Calculated properties

[MS2] zinc-blende CdTe (F-43m), +3% uniaxial strain along [001]: atomic volume = 34.4 Å³/atom; vs observed: unstrained CdTe (F-43m): volume = 34.01 Å³/atom (diffraction)
[DFT (PBEsol)] monoclinic LaRuCo2 (C2/m, No. 12) (remark: doubtful: it relaxed to a cell whose proportions differ from the given one's by over 8%): atomic volume = 18.1 Å³/atom
[DFT (PBEsol)] tetragonal Ca2HfS4 (I4/mmm, No. 139): atomic volume = 23.7 Å³/atom
[PBEsol+D3(BJ)] trigonal Ba2Zn3 (P-3m1, No. 164): atomic volume = 28.9 Å³/atom
[PET-OMAD-S (machine-learned potential)] monoclinic Y4AlGaSi4 (C2/m, No. 12): atomic volume = 19.8 Å³/atom
[hybrid DFT (HSE06)] SrCaS6 (P-4): atomic volume = 21.5 Å³/atom
[PET-OMAD-S (machine-learned potential)] LuIn3GaN5 (R3m): atomic volume = 14.8 Å³/atom
[DFT (r2SCAN)] monoclinic ZrTa2NbSi2 (Cm, No. 8): atomic volume = 16.8 Å³/atom
[vdW-DF-cx] monoclinic NaS (disodium disulfide) (C2/m, No. 12): atomic volume = 21.5 Å³/atom; vs observed: NaS (R-3m): volume = 26.23 Å³/atom (diffraction)
[hybrid DFT (HSE06)] AlB2-type tantalum diboride (P6/mmm, No. 191), (10-10) in-plane biaxial strain of -1.2%: atomic volume = 8.9 Å³/atom; vs observed: unstrained TaB2 (P6/mmm): volume = 8.98 Å³/atom (diffraction)
[DFT (PBEsol)] trigonal SnGe5Se5Te (P3m1, No. 156), under 1.5 GPa: atomic volume = 22.7 Å³/atom
[hybrid DFT (HSE06)] orthorhombic BaCuO2 (barium cuprate) (Cmmm, No. 65): atomic volume = 15.1 Å³/atom
[DFT (LDA)] AlB2-type ScB2 (P6/mmm), +0.8% biaxial strain in the (0001) plane: atomic volume = 9.7 Å³/atom; vs observed: unstrained ScB2 (P6/mmm): volume = 10.08 Å³/atom (diffraction)
[DFT (r2SCAN)] cubic Co2Si (dicobalt silicide) (Fm-3m, No. 225), (001) in-plane biaxial strain of +1%: atomic volume = 12.0 Å³/atom; vs observed: unstrained Co2Si (Pnma): volume = 10.89 Å³/atom (diffraction)
[DFT (r2SCAN)] TaNb3AsP3 (Cm): atomic volume = 16.3 Å³/atom
[PET-OMat-S (machine-learned potential)] cubic scandium(III) nitride, (110) in-plane biaxial strain of +3%: atomic volume = 12.1 Å³/atom; vs observed: unstrained ScN (Fm-3m): volume = 11.39 Å³/atom (diffraction)
[r2SCAN+D3(BJ)] orthorhombic Lu2Sc2S4BrCl3 (Fmm2, No. 42): atomic volume = 24.8 Å³/atom
[r2SCAN+SOC] orthorhombic PdTeSe (Pmn21, No. 31): atomic volume = 23.3 Å³/atom
[DFT (r2SCAN)] tetragonal MgCdSi2As4 (I-4, No. 82), uniaxial [110] strain of +2.4%: atomic volume = 23.8 Å³/atom
[r2SCAN+SOC] ZrTaSi (Imma): atomic volume = 17.8 Å³/atom
[DFT (LDA)] fluorite-type germanium(IV) oxide: atomic volume = 8.8 Å³/atom; vs observed: GeO2 (P42/mnm): volume = 9.23 Å³/atom (diffraction)
[DFT (LDA)] LiH (R3m), -3% biaxial strain in the (0001) plane: atomic volume = 7.2 Å³/atom; vs observed: unstrained LiH (Fm-3m): volume = 8.16 Å³/atom (diffraction)
[DFT (PBEsol)] monoclinic ScW5 (P2/m, No. 10): atomic volume = 16.1 Å³/atom
[DFT (PBEsol)] tetragonal B2PAs (I-42d, No. 122), (100) in-plane biaxial strain of +0.8%: atomic volume = 12.7 Å³/atom